formula & space group & system & theory & result & experimental value \\
\hline
NaSr$_{5}$Mn$_{6}$O$_{18}$ & P6$_{3}$/mcm & - & DFT-r2SCAN & ρ$_{calc}$ 5.19 g/cc; energy above the lowest-energy combination of other phases 38 meV atom⁻¹; atomisation energy per atom 5.15 eV/atom; total DOS at the Fermi energy 0.43 per eV per atom & - \\
(1 0 0)-oriented Cu$_{2}$Ti$_{5}$O$_{11}$ surface & P$\bar{1}$ & on: cation & r²SCAN+U & O adsorption energy at a metal or metalloid cation site 1.21 eV & - \\
Mn2Os3Si & P-62m & (10-13) surface & DFT-r2SCAN & surface energy 2.4 J/m² & - \\
W$_{9}$TlAs$_{2}$ & P4/mmm & - & DFT-r2SCAN & ρ$_{calc}$ 15.98 g/cc; energy above the lowest-energy combination of other phases 71 meV atom⁻¹; atomisation energy per atom 6.59 eV/atom; total DOS at the Fermi energy 0.52 per eV per atom & - \\
(1 1 1)-oriented Ca$_{2}$GeO$_{4}$ surface & Pbam & - & DFT-r2SCAN & surface energy 0.8 J/m² & - \\
W$_{3}$SbSe$_{5}$ & Pm & - & r²SCAN+rVV10 & formation enthalpy -0.4 eV/atom & - \\
SrCe$_{2}$O$_{4}$ & Fd$\bar{3}$m & Va$_{\mathrm{Sr}}^{0}$, Sr-rich growth conditions & DFT-r2SCAN & energy of formation 2.1 eV & - \\
AlO3Ti & R-3 & - & DFT-r2SCAN & formation enthalpy -3.2 eV/atom & - \\
BSCl & P$\bar{3}$m1 & - & r²SCAN+D4 & formation enthalpy -0.7 eV/atom & - \\
Ti$_{6}$N$_{7}$ & P$\bar{3}$m1 & - & DFT-r2SCAN & mean atomic volume 10 Å³ per atom & - \\
Fe$_{3}$C & P6$_{3}$22 & - & OFR2 & mean atomic volume 10 Å³ per atom & Fe3C (Pnma): volume = 9.67 Å³/atom (120 K, diffraction) \\
Li$_{4}$TaCu$_{3}$P$_{4}$ & P$\bar{4}$3m & - & r²SCAN+rVV10 & mean atomic volume 15 Å³ per atom & - \\